Simulation summary

Compound, Symmetry, System, Theory, Remark, Result, experiment
Fe2STe, -, "sheet, +4.8% uniaxial strain in its plane, at right angles to a shortest lattice vector, other dimensions held", BLYP, doubtful, strain energy per atom 40.80 meV per atom; uniaxial stress as force per unit width (positive for tension) 3.791 N/m, -
BiInSe3, -, "sheet, +1.2% uniaxial strain in its plane, at right angles to a shortest lattice vector", DFT-LDA, -, E_vac − E_CBM 5.4 eV, -
PbNdZnTaO6, "F-43m, no. 216", -, GGA-PBE, -, average volume per atom 13 A^3/atom, -
RuNi2Si6, "P-3m1, no. 164", -, rSCAN, -, calculated Eg 0.0 eV, -
ScZnSi, "P-6m2, no. 187", -, PET-OMat-S (machine-learned potential), -, elastic stiffness coefficient c44 69.95 GPa; Γ-point frequency of the computational cell's topmost phonon branch 360.2 cm⁻¹; νH 0.252; longitudinal wave velocity of the polycrystalline aggregate 5.470 km/s; transverse sound velocity vt of the polycrystalline aggregate 3.149 km/s; θD^el 405.3 K, -
Sr2MgWO6, I4/m, +1% uniaxial strain along [001], SevenNet-l3i5 (machine-learned potential), -, strain energy per atom 0.602 meV per atom; tension-positive uniaxial stress 1.467 GPa, -
MnWO4 (manganese tungstate), "P2/c, no. 13", +1.5% biaxial strain in the (100) plane, r2SCAN+rVV10, -, magnetization M 0.8 μB per atom, -
wurtzite aluminum nitride, "P63mc, no. 186", at 3 GPa, vdW-DF-C09, -, average volume per atom 10 A^3/atom, AlN (P63mc) at ambient pressure: volume = 10.43 Å³/atom (diffraction)